First-principles data

- FeZn$_6$ (space group Fm$\bar{3}$m, cubic), ferromagnetically ordered: MS-B86bl net magnetic moment 0.2 μB per atom
- α-quartz GeO$_2$, ε_[0001] = -1%, uniaxial: PBEsol volume 14 Å³ per atom [measured: unstrained GeO2 (P3121): volume = 13.54 Å³/atom (298 K, diffraction)]
- AgGaS$_2$ (space group P3m1, trigonal), ε_[11$\bar{2}$0] = +3%, uniaxial: PBEsol energy relative to the unstrained cell 3.052 meV/atom, uniaxial stress, positive in tension 1.758 GPa
- Ga$_2$B$_2$As$_3$Sb (space group P3m1, trigonal), -1% equibiaxial strain in (10$\bar{1}$0): LDA computed band gap 0.0 eV
- MgVGaO4 (space group Imma): MACE-MPA-0 (machine-learned potential) volume 11 Å³ per atom
- Zr3S5Te (space group P3m1): HSE06+D3(BJ) computed band gap 0.0 eV
- Ge$_6$SnSi$_3$C$_6$ (space group Pm, monoclinic), +2% equibiaxial strain in (001): PBEsol (remark: doubtful: the gap is so narrow that the bands may be inverted) hole mass (harmonic mean over directions) 0.454 m_e
- WCo3 (space group Pm-3n), no spin: AM05 (remark: doubtful: it includes the strain energy of another functional's geometry) energy relative to the ferromagnetic start 65.45 meV per Co atom
- Mo$_3$W$_5$ (space group Im$\bar{3}$m, cubic), cell parameters taken from Nb$_3$W$_5$: r²SCAN+D3(BJ)-ATM density of states within about 0.2 eV of the Fermi level 0.481 states/eV per atom
- La$_4$Ge$_2$SSe (space group Imma, orthorhombic), Imma-type order, 62% pairs of dissimilar atoms: r²SCAN+SOC computed band gap 0.0 eV
- CaCrIrGe$_2$ (space group I$\bar{4}$m2, tetragonal): PBEsol density of states within about 0.2 eV of the Fermi level 0.477 states/eV per atom, spin polarisation near the Fermi level 17.17 %, largest spin moment on one atom 2.446 μB, orbital moment of the most magnetic element 0.079 μB
- HfTi$_3$SiC$_2$ (space group Cmcm, orthorhombic): PBEsol density of states within about 0.4 eV of the Fermi level 0.472 states/eV per atom, shear modulus (Hill average) 115.8 GPa, Young's modulus (Hill average) 288.5 GPa, Poisson's ratio (Hill average) 0.246, longitudinal speed of sound in a polycrystal 7.119 km/s, transverse speed of sound in a polycrystal 4.133 km/s
- MnFeCo$_2$Ni (space group Fmm2, orthorhombic), (001) in-plane biaxial strain of +2.4%, no out-of-plane cell relaxation: PBEsol computed band gap 0.0 eV
- PbSnGePAs (space group P1, triclinic): PBEsol (remark: doubtful: it relaxed to a cell whose proportions differ from the given one's by over 8%) bulk modulus 47 GPa
- HfCoGe$_2$ (space group P4/nmm, tetragonal): SevenNet-0 (machine-learned potential) elastic constant C44 44.54 GPa, Poisson's ratio (Hill average) 0.334, longitudinal speed of sound in a polycrystal 4.167 km/s, transverse speed of sound in a polycrystal 2.081 km/s, elastic Debye temperature 277.6 K
- CoPt$_7$ (space group Fm$\bar{3}$m, cubic), ferromagnetically ordered: PBEsol lattice constant a 7.756 Å, density 20.28 g/cm³, mean distance to the nearest neighbour 2.742 Å
- MgNi$_6$As$_4$ (space group P$\bar{6}$m2, hexagonal): HSE06 density of states within about 0.4 eV of the Fermi level 0.352 states/eV per atom
- Cr$_4$Zn$_2$CS (space group P$\bar{3}$m1, trigonal): PBEsol+DMFT (remark: not the ground state) computed band gap 0.0 eV
- TaMn$_4$Mo$_5$ (space group P4/mmm, tetragonal): LDA density of states within about 0.2 eV of the Fermi level 1.331 states/eV per atom, spin polarisation near the Fermi level 45.84 %, largest spin moment on one atom 1.262 μB
- C$_8$H$_4$As$_2$ (space group P2$_1$/c, monoclinic), under an applied pressure of 4 GPa: TASK computed band gap 1.3 eV
- Sc$_4$CoAg$_3$ (space group P4/mmm, tetragonal), ε_[001] = +3.6%, uniaxial: PBEsol mean transverse strain -1.503 %
- ZnZrO$_3$ (space group R3c, rhombohedral): HSE06 computed smallest direct gap 5.541 eV
- TiFe3Al2 (space group P4/mmm), -3.6% biaxial strain in the (001) plane: PBEsol energy relative to the unstrained cell 33.80 meV/atom, mean in-plane stress, positive in tension -13.05 GPa
- Nb$_6$CuP$_2$ (space group P$\bar{6}$2m, hexagonal), cell parameters taken from Zr$_6$CuP$_2$: HSE06 computed band gap 0.0 eV
- alpha-B2O3 (space group P3121), +3% uniaxial strain along [0001]: PBEsol energy relative to the unstrained cell 0.645 meV/atom, uniaxial stress, positive in tension 1.285 GPa
- Fe$_2$CuCo$_2$NiGa$_2$ (space group P$\bar{4}$m2, tetragonal): SevenNet-l3i5 (machine-learned potential) shear modulus (Hill average) 50.28 GPa, Young's modulus (Hill average) 137.5 GPa, elastic constant C11 221.2 GPa, elastic constant C12 125.2 GPa, elastic constant C13 166.9 GPa, elastic constant C33 198.8 GPa
- WCrSi4C6 (space group P3m1): vdW-DF2 (remark: doubtful: it includes the strain energy of another functional's geometry) formation energy 0.1 eV per atom
- La$_2$PdAs$_2$ (space group P6$_3$/mmc, hexagonal): PET-OMAD-S (machine-learned potential) elastic constant C44 41.60 GPa, Poisson's ratio (Hill average) 0.333, longitudinal speed of sound in a polycrystal 4.045 km/s, transverse speed of sound in a polycrystal 2.023 km/s, elastic Debye temperature 232.7 K
- SnPbGe$_3$Si (space group Cm, monoclinic), Cm-type order, 71% pairs of dissimilar atoms: SevenNet-0 (machine-learned potential) volume 28 Å³ per atom
- AlB2-type NbB$_2$: PET-OMAD-S (machine-learned potential) volume 9 Å³ per atom
- rhombohedral Al$_4$C$_3$ (space group R$\bar{3}$m, rhombohedral): mBJ computed smallest direct gap 2.732 eV
- TaNb$_3$C$_4$ (space group Pm$\bar{3}$m, cubic): TPSS density of states within about 0.2 eV of the Fermi level 0.353 states/eV per atom